Q: What does GGA-PBEsol give for aluminum gallium oxide (AlGaO₃) (space group No. 155)?
A: The V/N is 9 A^3/atom.

Task: estimate the RPBE result for titanium tungsten carbide (TiWC) (space group No. 156) (remark: without LO-TO splitting).
Answer: highest Γ-point phonon frequency 664 cm^-1

Q: What does PET-OMAD-S (machine-learned potential) give for YScAuGa (space group P-43m)?
A: The incompressibility is 83 GPa.

Q: What does PET-OMat-S (machine-learned potential) give for scandium manganese antimonide (ScMn₂Sb₂) (space group No. 164)?
A: The V/N is 23 A^3/atom.

Task: estimate the HSE06@PBE result for SnSSe (space group R3m).
Answer: calculated band gap 1.2 eV
As measured, SnSSe (alloy, P-3m1) has a band gap of 1.59 eV (nanostructure, diffuse reflectance).

Q: What does SevenNet-0 (machine-learned potential) give for ordered Ge₀.₂Si₀.₈ (space group No. 160)?
A: The V/N is 21 A^3/atom.

Q: What does GGA-PBE give for intermetallic Zr₃Cd (space group No. 221) (in the Zr₃Al lattice)?
A: The DOS near EF (about ±0.2 eV) is 0.901 states/eV per atom, the avg. Fermi velocity vF is 2.960 10⁵ m/s, the isotropically averaged Drude plasma energy is 3.618 eV and the directionally averaged resistivity–mean free path product is 15.20 10⁻¹⁶ Ω m².

Q: What does PW91 give for eta2-AlCu (space group No. 12) ((001) plane strained biaxially by +1.2%)?
A: The DOS near EF (about ±0.2 eV) is 0.204 states/eV per atom.